Simulation summary

Formula  Symmetry  Case  Theory  Remark  Result  experiment
Fe2P-type Pt2Ge  P-62m  -  DFT-r2SCAN  -  volume 15.5 Å³ per atom  -
Zr3Si3N8  No. 146  substitutional O on the N site (next to 3 Zr), 1 out of 16  TPSS  doubtful: the moment doesn't fit the electron count, so bands are partly filled on this k-mesh  net spin moment of the cell 0.852 μB; largest spin moment on one atom 0.041 μB  -
MgO  -  (0001) film, about 11 Å thick, with Zn for the outermost Mg  DFT-PBE  -  electron affinity 3.81 eV  -
Co3Al2GeO8  Imm2  neutral O vacancy (next to 2 Al and 2 Co), 28-atom cell  DFT-r2SCAN  doubtful  density of states within about 0.4 eV of the Fermi level 0.141 states/eV per atom; spin polarisation near the Fermi level -12.37 %  -
NbWS3Se  P3m1  -  DFT (LDA)  -  density of states within about 0.4 eV of the Fermi level 0.381 states/eV per atom  -
Ba2PbTiO6  No. 8  neutral Ba-site vacancy, 30-site supercell  DFT-HSE06  doubtful: the moment doesn't fit the electron count, so bands are partly filled on this k-mesh  theoretical widest gap near the Fermi level 0.943 eV; theoretical gap between filled and empty levels 0.000 eV; net spin moment of the cell 0.999 μB; largest spin moment on one atom 0.403 μB  -
NbMo2  No. 69  (100) facet, t_film = 4.8 Å  DFT-PBEsol  doubtful: it includes the strain energy of another functional's geometry  surface energy 3.32 J/m²  -
CuAlTe2 (copper aluminum ditelluride)  No. 122  (110) facet, t_film = 10.8 Å  PBE+D3(BJ)  -  electron affinity 4.07 eV  -
CaZnMn4Se8  No. 216  -  MACE-MPA-0 (machine-learned potential)  not the ground state  shear modulus (Hill average) 9.88 GPa; Young's modulus (Hill average) 28.00 GPa; highest zone-centre vibration of the computed cell 249.0 cm⁻¹; Poisson's ratio (Hill average) 0.417; longitudinal speed of sound in a polycrystal 3.802 km/s; transverse speed of sound in a polycrystal 1.437 km/s  -
ordered Sn0.5Si0.5O2  No. 65  -  DFT-r2SCAN  -  shear modulus (Hill average) 140.4 GPa; Young's modulus (Hill average) 357.0 GPa; Poisson's ratio (Hill average) 0.271; longitudinal speed of sound in a polycrystal 8.701 km/s; transverse speed of sound in a polycrystal 4.878 km/s; elastic Debye temperature 753.1 K  -
Al2Cu  No. 12  (001) facet, t_film = 9.0 Å  DFT-PBE  -  work function 4.12 eV  -
LiI (lithium iodide)  No. 225  (110) facet, t_film = 4.3 Å  DFT-PBE  -  surface energy 0.10 J/m²  -
La2CCl  R-3m  -  SevenNet-l3i5 (machine-learned potential)  -  volume 23.7 Å³ per atom  volume = 23.54 Å³/atom (diffraction)
Sr2MgB2S6  No. 12  -  DFT-PBEsol  -  theoretical smallest direct gap 1.638 eV  -
ordered MnSb0.25As0.75  No. 187  -  DFT-PBE  -  density 6.891 g/cm³; mean distance to the nearest neighbour 2.556 Å; lattice constant a 3.747 Å; lattice constant c 11.22 Å; mean distance from Sb to its 6 nearest neighbours 2.678 Å; mean distance from As to its 6 nearest neighbours 2.547 Å  -
Ti3SeS2  No. 8  -  RPBE  doubtful  density of states within about 0.2 eV of the Fermi level 0.191 states/eV per atom  -
SnHfO4  No. 109  -  DFT-r2SCAN  -  lattice constant a 6.779 Å; lattice constant c 6.429 Å; density 8.122 g/cm³; mean distance to the nearest neighbour 2.066 Å; shortest distance between two atoms 2.065 Å  -
TiSiN2O  No. 9  (010) facet, t_film = 11.6 Å  DFT-PBEsol  -  mean distance to the nearest neighbour 1.705 Å; distance between the film's outermost nuclei 11.25 Å; shortest distance between two atoms 1.622 Å  -
Ga3AlN4  P-43m  neutral Al vacancy, 32-atom cell, from the pure elements  PET-OMat-S (machine-learned potential)  -  defect formation energy 9.19 eV  -
CdO  Fm-3m  -  DFT-r2SCAN  -  volume 13.0 Å³ per atom  volume = 12.95 Å³/atom (diffraction)
ordered TiSe0.5S1.5  -  isolated sheet  DFT-HSE06  -  electron affinity 5.55 eV  -
CrMn2O6  -  substitutional vanadium on the Cr site in a sheet, 1 out of 4  DFT-PBEsol  -  work function 7.17 eV  -
Sn2Si3GeN8  No. 6  neutral N-site vacancy (site 3 of 8), 28-site supercell  r2SCAN+D3(BJ)-ATM  doubtful  net spin moment of the cell 0.500 μB; largest spin moment on one atom 0.057 μB  -
bcc iron  -  (110) facet, t_film = 7.9 Å  RPBE  -  density of states within about 0.2 eV of the Fermi level 1.173 states/eV per atom; spin polarisation near the Fermi level 10.95 %; largest spin moment on one atom 2.525 μB  -
6R-calcium disilicide  No. 166  (11-20) facet, t_film = 7.7 Å  DFT-PBEsol  -  mean distance to the nearest neighbour 2.508 Å; distance between the film's outermost nuclei 6.296 Å; shortest distance between two atoms 2.275 Å  -
Ti2NbN3  No. 71  -  PET-OMat-S (machine-learned potential)  -  energy of formation -1.50 eV per atom  -
L12 Ni3Fe  -  (111) facet, t_film = 4.0 Å  DFT-PBEsol  -  surface energy 2.34 J/m²  -
ordered Hf0.75Zr0.25O2  No. 121  neutral interstitial O, 24-atom simulation cell, with respect to the elemental phases  MACE-MPA-0 (machine-learned potential)  -  defect formation energy 2.18 eV  -
B20 NiSi  P213  (001) surface, 4.5 Å film  DFT-PBE  -  surface energy 0.93 J/m²  -
ordered Mg0.5Cd0.5S  No. 156  (11-20) facet, t_film = 6.0 Å  DFT (LDA)  -  electron affinity 3.87 eV  -
Mo3Se5S  -  isolated sheet  PW91  doubtful: it includes the strain energy of another functional's geometry  energy of mixing from MoS2 and MoSe2 as such sheets -0.655 meV/atom  -
Al3S4  No. 141  substitutional Pb on the Al site (6-fold site), 1 out of 12  PET-OMAD-S (machine-learned potential)  -  substitution energy 1.51 eV  -